{"formula": "L12 MgPt3", "case": "neutral platinum monovacancy, 32-atom supercell, Pt-rich conditions", "xc": "PET-OMat-S (machine-learned potential)", "defect formation energy [eV]": 1.62}
{"formula": "Mg2Ru2P(1 0 0) slab", "sg": "P4/mbm", "case": "12.0 Å thick film", "xc": "r²SCAN", "specific surface energy [J/m2]": 1.94}
{"formula": "InGa2AlO6(0 1 0) slab", "sg": "C2/c", "case": "9.0 Å thick film", "xc": "sX-LDA", "IP [eV]": 7.96}
{"formula": "CaMg2MnSe4", "sg": "Fmmm", "xc": "LDA", "largest local magnetic moment (spin contribution) [μ_B]": 4.605}
{"formula": "As2Se3", "sg": "Pnma", "xc": "PET-OMAD-S (machine-learned potential)", "enthalpy of formation [eV atom⁻¹]": -0.11, "observed": "As2Se3 (P21/c): formation enthalpy -0.178 eV per atom (at 298 K, by fluorine combustion calorimetry)"}
{"formula": "TaRhNi4", "sg": "F-43m", "case": "neutral tantalum monovacancy, supercell size: 24 atoms, reference: pure elements", "xc": "MACE-MPA-0 (machine-learned potential)", "defect formation energy [eV]": 4.84}
{"formula": "GeC", "sg": "P42/mnm", "xc": "GFN1-xTB (tight binding)", "mean atomic volume [Å3/atom]": 13.1}
{"formula": "HfS2", "sg": "R-3m", "case": "sheet, 2 layers", "xc": "r²SCAN+rVV10", "hole effective mass (harmonic mean over directions) [m0]": 0.269}
{"formula": "YbIr", "case": "thin (110)-oriented layer, thickness ≈ 12 Å", "xc": "GGA-PBEsol", "remark": "doubtful", "mean distance to the closest neighbouring atom [angstrom]": 2.787, "geometric thickness (center to center of the outermost atoms) [angstrom]": 9.371}
{"formula": "NbAlC(1 1 0) slab", "sg": "P4/nmm", "case": "4.4 Å thick film", "xc": "HSE", "electron work function [eV]": 3.64}
{"formula": "Pb4SSeTe2", "sg": "R-3m", "case": "neutral lead monovacancy (next to 3 Se and 3 Te), supercell size: 32 atoms, reference: pure elements", "xc": "r²SCAN", "defect formation energy [eV]": 2.41}
{"formula": "Ni5In", "sg": "Cmmm", "case": "(100) surface, 5.5 Å film", "xc": "r²SCAN", "remark": "doubtful", "electron work function [eV]": 4.55}
{"formula": "Zn2Si3O8", "sg": "C2/m", "case": "neutral silicon-on-zinc antisite, supercell size: 26 atoms", "xc": "optB88-vdW", "calculated largest energy gap near the Fermi level [eV]": 1.902, "calculated E_LUMO − E_HOMO [eV]": 1.584}
{"formula": "Cu2InAlTe4(1 0 0) slab", "sg": "I-42m", "case": "12.2 Å thick film", "xc": "HSE", "IP [eV]": 4.97}
{"formula": "Sn2SiGe3", "sg": "Pmm2", "case": "germanium-site bismuth (next to 2 Ge and 2 Si), 1-in-12 replacement", "xc": "r²SCAN", "electronic density of states near the Fermi level (within about 0.4 eV) [states/eV per atom]": 0.186}
{"formula": "Pt2GeSn(1 0 0) slab", "sg": "Pmmn", "case": "4.0 Å thick film", "xc": "HSE", "electron work function [eV]": 4.75}
{"formula": "TaW2MoN4(11-20) slab", "sg": "P-6m2", "case": "5.7 Å thick film", "xc": "r²SCAN", "electron work function [eV]": 4.01}
{"formula": "YInO3", "sg": "P63cm", "case": "Ru substituting for In, 1 in 6", "xc": "r²SCAN+D3(BJ)-ATM", "remark": "doubtful: differences from other cells or methods may come from unequal k-meshes, smearings or other settings", "largest local magnetic moment (spin contribution) [μ_B]": 1.754}
{"formula": "Ru2Ni3Cu2", "sg": "R3m", "case": "(11-20) surface, 5.2 Å film", "xc": "GGA-PBEsol", "electronic density of states near the Fermi level (within about 0.2 eV) [states/eV per atom]": 1.383, "electron spin polarization in an energy window around EF [%]": -40.32, "largest local magnetic moment (spin contribution) [μ_B]": 0.621}
{"formula": "Ba4Cd2As3P", "sg": "Cm", "xc": "HSE", "mean nearest-neighbour (NN) distance of arsenic for a coordination number of 2 [angstrom]": 2.764, "mean nearest-neighbour (NN) distance of phosphorus for a coordination number of 2 [angstrom]": 2.686}
{"formula": "Ti6Bi2P(10-10) slab", "sg": "P-62m", "case": "6.3 Å thick film", "xc": "r²SCAN", "mean distance to the closest neighbouring atom [angstrom]": 2.576, "slab thickness d between the centres of the outermost atoms [angstrom]": 4.509, "shortest interatomic distance [angstrom]": 2.458}
{"formula": "Sr3Al2SnO9", "sg": "P-3m1", "xc": "MS-B86bl", "mean atomic volume [Å3/atom]": 12.1}
{"formula": "V2WRh(1 1 0) slab", "sg": "P4/mmm", "case": "6.4 Å thick film", "xc": "r²SCAN", "electron work function [eV]": 4.68}
{"formula": "ScPt4Al3", "sg": "R-3m", "case": "neutral Pt-on-Sc antisite, 32-atom cell, from the pure elements", "xc": "optB88-vdW", "remark": "doubtful: it includes the strain energy of another functional's geometry", "defect formation energy [eV]": 2.12}